Calculated properties

YZr2 (R-3m) by PBEsol -> product of resistivity and electron mean free path along the c direction 10.87 10⁻¹⁶ Ω m²
IrCo2GeSi2 (P4mm) by r2SCAN -> V/N 12 A^3/atom
H2GaBr5 (P1) by r2SCAN+D3(BJ) (remark: without LO-TO splitting) -> highest optical phonon frequency at Γ 2395 1/cm
Pd5Ag3 (Cmmm), -0.8% strain applied along the [010] axis by r2SCAN -> softest optical mode frequency at q = 0 (negative if unstable) 85.59 1/cm
LuMoN3 (Cmcm), lattice fixed to that of BiMoN3 by HSE06 -> calculated Eg (direct) 1.732 eV
IrSi2 (P-62m) by SG4 -> near-Fermi-level density of states (DOS, window half-width ≈ 0.2 eV) 0.530 states/eV per atom
TaNO (I41md), (001) biaxial strain, ε = -1.5% by r2SCAN -> elastic strain energy 7.124 meV per atom, average of the two in-plane principal stresses (tension taken as positive) -5.545 GPa
Ti2CP (P63/mmc) by MACE-MPA-0 (machine-learned potential) -> softest optical mode frequency at q = 0 (negative if unstable) 144.8 1/cm
MgCdPbZnSe4 (I-4), +2% strain applied along the [110] axis by PBEsol (remark: without LO-TO splitting) -> highest optical phonon frequency at Γ 267 1/cm
Ni2PtAg3Bi6 (R-3), -1% biaxial strain in the (0001) plane by r2SCAN -> softest optical mode frequency at q = 0 (negative if unstable) 54.69 1/cm
RbMgCl3 (rubidium magnesium chloride) (Pm-3m) by HSE06 -> calculated band gap 5.7 eV
Cs2AuAs (Cmcm), (001)-plane biaxial strain: +1.5%, cell clamped out of plane by LDA (remark: doubtful: it relaxed to a cell whose proportions differ from the given one's by over 8%) -> calculated Eg (direct) 0.808 eV
K2SnHfSe4 (P2/m), +3.38% shear strain between [100] and [010] by PET-MAD-S 1.6 (machine-learned potential) -> softest optical mode frequency at q = 0 (negative if unstable) 56.86 1/cm
vacancy-ordered double perovskite cesium zirconium bromide by rev-vdW-DF2 -> V/N 35 A^3/atom
Ba4SrTe5 (R-3m) by HSE06 (remark: without LO-TO splitting) -> highest optical phonon frequency at Γ 144 1/cm
IrCu2 (P-3m1) by HSE06 (remark: without LO-TO splitting) -> highest optical phonon frequency at Γ 237 1/cm
Y2AgGa (P4/mmm), on the lattice of Y2CuGa by HSE06 -> near-Fermi-level density of states (DOS, window half-width ≈ 0.2 eV) 0.479 states/eV per atom, average electron speed at the Fermi level 4.775 10⁵ m/s
ZrSn2O6 (P-31m) by SevenNet-l3i5 (machine-learned potential) -> arithmetic mean of the Voigt and Reuss shear moduli 83.70 GPa, aggregate Young's modulus Y (VRH) 217.6 GPa, C11 311.4 GPa, C12 150.1 GPa, C13 136.2 GPa, C33 206.3 GPa
Li4Mg2ZnCdAs4 (I-42m) by SCAN -> V/N 19 A^3/atom
CoI3 (R-3) by DD-r2SCANH -> calculated band gap 1.7 eV
ZnO (P3m1) by PET-OMat-S (machine-learned potential) -> softest optical mode frequency at q = 0 (negative if unstable) 58.50 1/cm
Na2AgNbO4 (I-42m) by LDA -> calculated Eg (direct) 2.075 eV
Mo2N (dimolybdenum nitride) (R-3m), pressurized to 8 GPa by MACE-MPA-0 (machine-learned potential) -> V/N 12 A^3/atom [expt.: Mo2N (I41/amd) at ambient pressure: volume 11.76 Å³/atom (diffraction)]
ZrTi3C2S2 (P3m1) by revTPSS -> V/N 13 A^3/atom
Li2PtS2 (Cmc21) by PBEsol -> conduction-band effective mass 0.66 m0
RbZnP (P63/mmc) by LDA -> E_f -0.5 eV per atom
RuPSe (P21/c), pressurized to 9 GPa by PET-MAD-S 1.6 (machine-learned potential) (remark: without LO-TO splitting) -> highest optical phonon frequency at Γ 396 1/cm
Sc5GaN6 (Cm) by r2SCAN+D3(BJ)-ATM (remark: doubtful: it includes the strain energy of another functional's geometry) -> energy of mixing ΔE_mix (reference states: GaN and ScN, both in space group F-43m) 38.90 meV per atom
Rb2MgSiSe4 (I-42m) by r2SCAN -> softest optical mode frequency at q = 0 (negative if unstable) 54.34 1/cm
PtCoSi2 (P21) by MACE-MPA-0 (machine-learned potential) (remark: without LO-TO splitting) -> highest optical phonon frequency at Γ 341 1/cm
GaIn2BAs4 (P3m1) by PBEsol -> bulk modulus B0 66 GPa
TaCo5 (Cmmm), lattice fixed to that of TaRh5 by WC -> net spin moment 1.0 μ_B/atom